{"compound": "ordered Hf0.5Ti0.5O2", "space_group": "I-4m2", "system": "at 5 GPa", "observed": "Hf0.5Ti0.5O2 (Pbcn) at ambient pressure: density 7.21 g/cm³", "method": "DFT (PBEsol)", "lattice constant a [Å]": 3.859, "lattice constant c [Å]": 9.871, "density [g/cm³]": 6.561, "mean distance to the nearest neighbour [Å]": 1.962, "shortest distance from Hf to its first shell of neighbours [Å]": 1.997, "longest distance from Hf to its first shell of neighbours [Å]": 2.121}
{"compound": "Co2 Cu2 Ga1 In1", "space_group": "P-6m2", "method": "DFT (PBE)", "formation energy [eV/atom]": 0.1}
{"compound": "In1 O3 Pb1", "space_group": "Pm-3m", "method": "DFT (PBE)", "remark": "doubtful: it includes the strain energy of another functional's geometry", "formation energy [eV/atom]": -0.8}
{"compound": "Ba1 Hf1 O6 Ru1 Sr1", "space_group": "F-43m", "method": "MACE-MPA-0 (machine-learned potential)", "remark": "without LO-TO splitting", "highest zone-center phonon frequency [cm-1]": 755}
{"compound": "ordered Sc0.5Ga0.5N", "space_group": "P3m1", "method": "WC", "hole mass (harmonic mean over directions) [m_e]": 2.526}
{"compound": "purple gold (Al2Au)", "observed": "density 7.71 g/cm³ (fcc, X-ray density from lattice constant), a = 6 Å (face-centred cubic)", "method": "DFT (PBEsol)", "density [g/cm³]": 7.713, "mean distance to the nearest neighbour [Å]": 2.598, "lattice constant a [Å]": 6.001, "mean distance from the Au site to its 8 nearest neighbours [Å]": 2.598}
{"compound": "Co1 Ni2 Pd1", "space_group": "I4/mmm", "method": "DFT (PBE)", "density of states within about 0.2 eV of the Fermi level [states/eV per atom]": 1.339, "mean Fermi velocity [10⁵ m/s]": 2.525, "spin polarisation near the Fermi level [%]": -75.85, "largest spin moment on one atom [μB]": 1.868, "Drude plasma energy (mean over directions) [eV]": 5.976, "Drude plasma energy (in the basal plane) [eV]": 6.122}
{"compound": "MgV2O6", "space_group": "C2/m", "system": "+0.8% uniaxial strain along [100]", "method": "PET-MAD-S 1.6 (machine-learned potential)", "energy relative to the unstrained cell [meV/atom]": 0.149, "uniaxial stress, positive in tension [GPa]": 0.414}
{"compound": "Ga4 S3 Se5 Tl4", "space_group": "P3m1", "system": "+2% biaxial strain in the (0001) plane, other dimensions held", "method": "PBE+D3(BJ)", "mean distance to the nearest neighbour [Å]": 2.578, "shortest distance from Se to its first shell of neighbours [Å]": 2.537, "longest distance from Se to its first shell of neighbours [Å]": 2.696}
{"compound": "Al3 As2 Ga3 Sb4", "space_group": "Cm", "method": "MS2", "remark": "doubtful: it includes the strain energy of another functional's geometry", "formation energy [eV/atom]": -0.3}
{"compound": "ordered Sn0.875Si0.125", "space_group": "P3m1", "system": "+0.75% biaxial strain in the (10-10) plane", "method": "DFT (PBE)", "volume [Å³/atom]": 35}
{"compound": "h-BN", "space_group": "P63/mmc", "system": "-1.5% biaxial strain in the (0001) plane", "observed": "BN (hexagonal (layered), P63/mmc): smallest direct gap 6.42 eV (film, 300 K, photocurrent excitation spectroscopy)", "method": "DFT-LDA", "theoretical smallest direct gap [eV]": 3.554}
{"compound": "Al1 As2 Ga2 Sb1", "space_group": "P3m1", "system": "+0.5% uniaxial strain along [11-20]", "method": "DFT (PBEsol)", "lowest optical phonon at the zone centre (negative if imaginary) [cm⁻¹]": 45.53}
{"compound": "Cr2OTeI2", "space_group": "Pmm2", "method": "rev-vdW-DF2", "volume [Å³/atom]": 25}
{"compound": "Ge1 Te3 Zn2", "space_group": "P3m1", "method": "PET-OMAD-S (machine-learned potential)", "remark": "doubtful: it includes the strain energy of another functional's geometry", "formation energy [eV/atom]": -0.2}
{"compound": "Ga1 In1 O4 Zn1", "space_group": "R3m", "system": "+1.5% uniaxial strain along [0001]", "observed": "Ga1 In1 O4 Zn1 (amorphous): density 5.9 g/cm³ (film, X-ray reflectivity)", "method": "DFT (PBEsol)", "lattice constant a [Å]": 3.303, "lattice constant c [Å]": 26.18, "density [g/cm³]": 6.323, "mean distance to the nearest neighbour [Å]": 1.992, "shortest distance from In to its first shell of neighbours [Å]": 2.195, "longest distance from In to its first shell of neighbours [Å]": 2.197}
{"compound": "Mo1 S3 Se1 W1", "space_group": "P3m1", "system": "+3% uniaxial strain along [1-100]", "method": "rev-vdW-DF2", "theoretical band gap [eV]": 0.6}
{"compound": "Bi1 Cd1 Cl3 Mg2", "space_group": "P4/mmm", "method": "PET-OMAD-S (machine-learned potential)", "elastic constant C44 [GPa]": 18.62}
{"compound": "BaMnPbBi", "space_group": "Imm2", "method": "PET-OMat-S (machine-learned potential)", "remark": "doubtful: it relaxed to a cell whose proportions differ from the given one's by over 8%", "lowest optical phonon at the zone centre (negative if imaginary) [cm⁻¹]": 10.54}
{"compound": "K1 Mo3 S3", "space_group": "P6_3/m", "method": "DFT (PBEsol)", "theoretical band gap [eV]": 0.0}
{"compound": "NaMgP", "space_group": "P63mc", "method": "PET-OMAD-S+D3(BJ) (machine-learned potential)", "volume [Å³/atom]": 23}
{"compound": "Ag2 Cu7 Ni1 Pt2", "space_group": "Pmmm", "method": "MACE-MPA-0 (machine-learned potential)", "volume [Å³/atom]": 14}
{"compound": "RuO4", "space_group": "C2/c", "system": "+0.75% biaxial strain in the (100) plane", "method": "HSEsol", "theoretical smallest direct gap [eV]": 3.580}
{"compound": "Ag1 As2 Ga1 Zn1", "space_group": "P2/m", "method": "PET-MAD-S 1.6 (machine-learned potential)", "remark": "without LO-TO splitting", "highest zone-center phonon frequency [cm-1]": 185}